DFT results

| Crystal | Space group | System | Theory | Remark | Volume [Å³ per atom] | observed |
|---|---|---|---|---|---|---|
| Nb8CuNi3 | C2/m, no. 12 | - | HISS+SOC | - | 15.3 | - |
| C3H12GaN | R3m | at 2 GPa | r2SCAN+D3(BJ) | - | 8.0 | C3H12GaN (R3m) at ambient pressure: volume 9.78 Å³/atom (150 K, diffraction) |
| ZnSe | P4_2/mnm, no. 136 | -1.5% biaxial strain in the (100) plane | HSE06 | - | 24.1 | unstrained ZnSe (F-43m): volume 22.76 Å³/atom (diffraction) |
| TaNbNi | P4/nmm, no. 129 | - | PBEsol | - | 15.2 | - |
| Sc4AsTeSeS | Imma, no. 74 | Imma order with 100% unlike pairs | PBEsol | - | 20.1 | - |
| Mo3CAs | Cmcm, no. 63 | - | r²SCAN | - | 13.6 | - |
| Sc2Mn3Ga | R-3m, no. 166 | at 5 GPa | PBEsol | - | 13.7 | - |
| Ti2RuNi2Si5 | P4/mmm | - | SevenNet-l3i5 (machine-learned potential) | doubtful: it relaxed to a cell whose proportions differ from the given one's by over 8% | 13.0 | - |
| Sn3Sb | I-42d | - | SevenNet-0 (machine-learned potential) | - | 29.0 | - |
| La6CoSn2 | P-62m | -1.5% biaxial strain in the (0001) plane | r²SCAN | - | 30.4 | - |
| BaSn2Te3 | P-3m1, no. 164 | +2.4% uniaxial strain along [0001] | HSE06 | - | 36.2 | - |
| Sr2NaAuO4 | P4/mmm, no. 123 | - | MS-PBEl | - | 15.3 | - |
| UPdCu4 | F-43m, no. 216 | - | PBEsol | - | 13.9 | - |
| MoWSb3 | Cm, no. 8 | - | r²SCAN | - | 21.3 | - |
| Ir2Pt2Ni3Al7 | P4/mmm, no. 123 | - | MACE-MPA-0 (machine-learned potential) | - | 13.2 | - |
| La2MnAlO6 | P4/mmm | - | PBEsol | doubtful | 10.9 | - |
| TaNi7 | Fm-3m, no. 225 | - | EAM (force field) | - | 11.4 | - |
| TaMnRh6 | P4/mmm, no. 123 | - | PBEsol | - | 13.9 | - |
| AgLi2InF6 | R3, no. 146 | - | PBEsol | - | 12.1 | - |
| Co2Ni | Pnma, no. 62 | - | MACE-MPA-0 (machine-learned potential) | - | 10.9 | - |
| PtPd5As | P4/mmm, no. 123 | -0.75% biaxial strain in the (001) plane | TM | - | 15.3 | - |
| NbZr2TiN2 | Amm2, no. 38 | - | PBEsol | - | 14.2 | - |
| NbMoRu2Co2 | Cm, no. 8 | -1.5% biaxial strain in the (001) plane | SevenNet-l3i5 (machine-learned potential) | - | 13.6 | - |
| TaAg8 | I4/mmm, no. 139 | at 4 GPa | r²SCAN | - | 17.0 | - |